Task: estimate the HSEsol result for ScAlN2 [P3m1, No. 156].
Answer: calculated minimum direct band gap 4.547 eV

Task: estimate the PET-OMat-S (machine-learned potential) result for Ga2AlAs3 [Cc].
Answer: volume per atom 23.7 Å^3/atom

Q: What does PBE0 give for h-BN [P63/mmc]?
A: The calculated minimum direct band gap is 5.566 eV.
In the lab, BN (hexagonal (h-BN), P63/mmc) shows a smallest direct gap of 6.45 eV (film, doped, 300 K, photocurrent excitation spectroscopy).

Q: What does DFT-PBE give for Mo2Ga5 [P4/mbm] (+5.4% shear strain between [100] and [001])?
A: The density of states N(E) averaged over approximately E_F ± 0.4 eV is 0.487 states/eV per atom, the elastic strain energy is 5.166 meV/atom and the shearing stress is 2.062 GPa.